Computed values

crystal & symmetry & system & theory & remark & result & experimental value \\
\hline
ordered Ge$_{1.5}$Si$_{1.5}$N$_4$ & R3, #146 & - & GGA-PBE & - & calculated minimum direct band gap 2.913 eV & - \\
Ni6GeSi & P4/mmm & +2% uniaxial strain along [001], other dimensions held & r²SCAN & doubtful & density of states N(E) averaged over approximately E$_F$ ± 0.2 eV 0.505 states/eV per atom & - \\
Y$_2$TaAsO$_8$ & Cm, #8 & (100)-plane biaxial strain: -3%, cell clamped out of plane & GGA-PBE & - & calculated minimum direct band gap 3.528 eV & - \\
Ge$_3$C & P3m1, #156 & under 8 GPa & GFN1-xTB (tight binding) & - & mean atomic volume 17.1 Å^3/atom & - \\
α-GaN & - & (0001) plane strained biaxially by -1% & r²SCAN & - & electron effective mass m* 0.19 m_0 & unstrained GaN (wurtzite, P63mc): electron mass 0.2 m_e (300 K) \\
ordered In$_{0.25}$Ga$_{0.75}$Se & Cm, #8 & (100) plane strained biaxially by -0.8% & rev-vdW-DF2 & - & hole effective mass (harmonic mean over directions) 0.179 m_0; energy difference ΔE with respect to the unstrained lattice 1.115 meV atom⁻¹; half-trace of the in-plane stress tensor (compression negative) -0.778 GPa & - \\
GdCuInO$_4$ & I4mm, #107 & - & GGA-PBEsol & - & unit-cell parameter a 3.831 Å; cell parameter along the c axis 11.47 Å; crystallographic density D$_x$ 7.885 g/cc; mean nearest-neighbour distance 2.083 Å & - \\
Cs$_2$CuInI$_6$ & Fm$\bar{3}$m, #225 & - & GGA-PBEsol & doubtful: it includes the strain energy of another functional's geometry & formation enthalpy -1.01 eV atom⁻¹ & - \\
Ni3Sn & P63/mmc & - & PW91 & doubtful & density of states N(E) averaged over approximately E$_F$ ± 0.2 eV 0.564 states/eV per atom & - \\
cinnabar-type HgSe & - & - & PET-OMAD-S+D3(BJ) (machine-learned potential) & - & Voigt–Reuss–Hill shear modulus 17.94 GPa; polycrystalline Young's modulus (Hill) 47.11 GPa; elastic constant C$_{11}$ 60.61 GPa; elastic constant C$_{12}$ 22.18 GPa; elastic constant C$_{13}$ 37.43 GPa; elastic constant C$_{33}$ 71.40 GPa & HgSe (F-43m): shear modulus 14.8 GPa (isotropic average of measured elastic constants) \\
TaNbCN & P4/mmm, #123 & - & BLYP & - & mean atomic volume 11.5 Å^3/atom & - \\
ZnSn$_3$O$_4$ & P4mm, #99 & - & rVV10 & - & crystallographic density D$_x$ 5.565 g/cc; mean nearest-neighbour distance 2.178 Å; unit-cell parameter a 3.909 Å; cell parameter along the c axis 9.482 Å; ⟨d⟩ from the Zn site to its 4 NNs 2.027 Å & - \\
Ta6PtPd & P4/mmm & - & PET-OMat-S (machine-learned potential) & - & lowest zone-center optical phonon frequency (negative if imaginary) 63.73 cm⁻¹ & - \\
cubic SrTiO3 & Pm-3m & +1.5% biaxial strain in the (001) plane & r2SCANh & - & calculated minimum direct band gap 3.237 eV & unstrained SrTiO3 (cubic perovskite, Pm-3m): smallest direct gap 3.75 eV \\
Sc3In2N5 & R-3m & - & PBE+rVV10L & - & electron effective mass m* 0.62 m_0 & - \\
NaCl-type HgS & - & - & GGA-PBE & - & density of states N(E) averaged over approximately E$_F$ ± 0.2 eV 0.470 states/eV per atom; average v$_F$ 5.187 10⁵ m/s & - \\
TlGa$_2$Sb$_3$ & I$\bar{4}$m2, #119 & - & LDA & - & formation enthalpy -0.03 eV atom⁻¹ & - \\
ordered TiS$_{1.5}$Se$_{0.5}$ & P3m1, #156 & - & PET-MAD-S 1.6 (machine-learned potential) & doubtful: it includes the strain energy of another functional's geometry & formation enthalpy -1.47 eV atom⁻¹ & - \\
SrYMg$_4$ & P6$_3$mc, #186 & - & GGA-PBEsol & doubtful & density of states N(E) averaged over approximately E$_F$ ± 0.4 eV 0.925 states/eV per atom & - \\
ordered Ge$_{0.75}$Si$_{0.25}$ & P$\bar{6}$m2, #187 & +1% uniaxial strain parallel to [0001] & r²SCAN & - & calculated band gap 0.37 eV & - \\
ordered InTe$_{0.5}$Se$_{0.5}$ & Cm, #8 & ordered Cm structure with 56% unlike-atom pairs & MACE-MPA-0+D3(BJ) (machine-learned potential) & - & E$_{rel}$ (reference: Cm ordering, 48% unlike pairs) -2.457 meV atom⁻¹ & - \\
PtMg$_2$ & Fm$\bar{3}$m, #225 & - & SCAN & - & calculated band gap 0.00 eV & - \\
SrCaZr$_2$O$_6$ & P4/mmm, #123 & - & GGA-PBEsol & - & formation enthalpy -3.28 eV atom⁻¹ & - \\
Ca$_2$SnO$_4$ & Pbam, #55 & -1% uniaxial strain parallel to [001] & GGA-PBE & - & longest center-to-vertex distance in the Sn coordination polyhedron 2.162 Å; mean lateral strain ε$_{lat}$ 0.264 % & - \\
HfTi$_3$Se$_5$O$_3$ & Pmm2, #25 & under 6 GPa & GGA-PBEsol & - & calculated band gap 0.00 eV & - \\
InGaSSe & P-6m2 & -1% biaxial strain in the (0001) plane & r2SCAN+rVV10 & - & calculated minimum direct band gap 1.204 eV & - \\
simple cubic Sn & - & starting from the R$\bar{3}$m structure & GGA-PBEsol & - & density of states N(E) averaged over approximately E$_F$ ± 0.4 eV 0.551 states/eV per atom & - \\
InGa$_2$AlO$_6$ & R3, #146 & ordered R3 structure with 50% unlike-atom pairs & PBEsol+D3 & - & calculated band gap 2.22 eV & - \\
TiPtAl$_2$ & Pmn2$_1$, #31 & - & GGA-PBEsol & - & formation enthalpy -0.72 eV atom⁻¹ & - \\
LiNbO$_3$ & C2/m, #12 & (001) plane strained biaxially by +0.5% & GGA-PBEsol & - & mean atomic volume 12.0 Å^3/atom & unstrained LiNbO3 (R3c): volume 10.62 Å³/atom (diffraction) \\
alpha-V$_2$O$_5$ & Pmmn, #59 & - & HSE06+D3(BJ) & - & calculated band gap 3.42 eV & band gap 2.4 eV \\
Cd3Zn3S4Se2 & P3m1 & -3% biaxial strain in the (0001) plane & GGA-PBE & - & calculated minimum direct band gap 0.519 eV & - \\